First-principles data

DFT (LDA) gives Li3N (P6/mmm) an average volume per atom of 10 Å^3/atom. In the lab, Li3N (P6/mmm) shows a volume of 11.36 Å³/atom (diffraction).

B3LYP gives lithium hydroxide (LiOH) (P4/nmm, No. 129) a formation energy of -1.7 eV atom⁻¹. Measurements on LiOH (P4/nmm) find a formation enthalpy of -487.23 kJ/mol (298 K).

LAK gives Zr5Ge3 (P6_3/mcm, No. 193) an average volume per atom of 21 Å^3/atom.

DFT (LDA) predicts that D019 Mg3Cd has an a of 6.180 Å and a cell length c of 4.882 Å. As measured, it has a = 6.31 Å (hP8).

r2SCAN0 gives CsTmCdTe3 (Cmcm, No. 63) (remark: 4f levels left out) a computed lowest direct bandgap of 3.21 eV. When it is measured, the band gap is 2.01 eV (orthorhombic).

r2SCAN, corrected for spin-orbit coupling predicts that NiAs-type PtSn (P6_3/mmc, No. 194) has a formation energy of -0.6 eV atom⁻¹. As measured, it has a formation enthalpy of -117 kJ/mol (NiAs type, 298 K).

r2SCAN+D4 predicts that delafossite silver indium oxide has an average volume per atom of 15 Å^3/atom. As measured, it has a volume of 14.63 Å³/atom (diffraction).

LAK gives CuCd(SeO3)2 (P21/c) an average volume per atom of 15 Å^3/atom. In the lab, it shows a volume of 14.13 Å³/atom (293 K, diffraction).

optB86b-vdW predicts that RbAuI3 (C2/m) has a formation energy of -0.7 eV atom⁻¹.

B3LYP predicts that MgCu2-type ZrZn2 has a Debye temperature T_D of 375 K. Experiment gives ZrZn2 (Fd-3m) a Debye temperature of 327 K (cubic Laves phase, MgCu2 type, polycrystal, calorimetric, at 0 K, zero field).

MS2 gives perovskite potassium cobalt fluoride (Pm-3m, No. 221) an a of 4.063 Å. As measured, KCoF3 (Pm-3m) has a = 4.071 Å (cubic perovskite, X-ray diffraction).

DFT-PBE gives orthorhombic α-copper(I) thiocyanate a formation energy of 0.2 eV atom⁻¹.